Simulation summary

ordered MgS₀.₆Te₀.₄ in I-4m2 / LAK (remark: doubtful: it includes the strain energy of another functional's geometry) / formation energy: -1.4 eV/atom
tetragonal calcium tungstate / WC (remark: doubtful: it includes the strain energy of another functional's geometry) / formation energy: -2.7 eV/atom; vs measured: formation enthalpy = -1645 kJ/mol (298 K, Barin's thermochemical tables)
BiHfTi₂ in P4/mmm / r2SCAN / formation energy: -0.1 eV/atom
Al₃AgCu₂O₆ in C2/m / PBEsol / formation energy: -2.1 eV/atom
Pt₃LuB in P4mm / r2SCAN+D3(BJ)-ATM / formation energy: -1.0 eV/atom
AlAuNb in P-6m2 / HSE06 / formation energy: -0.3 eV/atom
Nb₃B₄ in Immm / RPA@r2SCAN / formation energy: -0.8 eV/atom
Cd₄RbP₂As in P4/mmm / r2SCAN / formation energy: -0.3 eV/atom
HCoO₂ in Cmc2₁ / r2SCAN (remark: doubtful: it includes the strain energy of another functional's geometry) / formation energy: -1.2 eV/atom
Ru₄ZrSi₃ in P4/mmm / r2SCAN / formation energy: -0.7 eV/atom
HgSn3Te3Se in Amm2 / LAK (remark: doubtful: it includes the strain energy of another functional's geometry) / formation energy: -0.1 eV/atom
Ga4AlAs5 in I-4m2 / HSE06 / formation energy: -0.5 eV/atom
Sn₂CdMgP₄ in I-4 / WC (remark: doubtful: it includes the strain energy of another functional's geometry) / formation energy: -0.2 eV/atom
Ta2HfC2Si in I4mm / PET-MAD-S 1.6 (machine-learned potential) / formation energy: -0.4 eV/atom
AuMnTiHf in P4mm / PBEsol / formation energy: -0.4 eV/atom
Y3Au2In in P4/mmm / vdW-DF-cx / formation energy: -0.8 eV/atom
MoTiS₃Se in P3m1 / PBEsol (remark: doubtful: it includes the strain energy of another functional's geometry) / formation energy: -1.0 eV/atom
TiTaZrSi₆ in P2 / PET-OMAD-S (machine-learned potential) / formation energy: -0.6 eV/atom
Cu₃Nb in P6₃/mmc / WC (remark: doubtful: it includes the strain energy of another functional's geometry) / formation energy: 0.1 eV/atom
SnMgCs₂Te₄ in I-42m / PBEsol / formation energy: -0.8 eV/atom
Ti₃Te₅Se in R3 / BEEF-vdW / formation energy: -0.7 eV/atom
Sb2Se5 in Fdd2 / PBEsol / formation energy: 0.0 eV/atom
PbPd₂Mn in Fm-3m / PBEsol / formation energy: -0.1 eV/atom
Ga₃Co₂Ti₃ in P-62m / LDA / formation energy: -0.6 eV/atom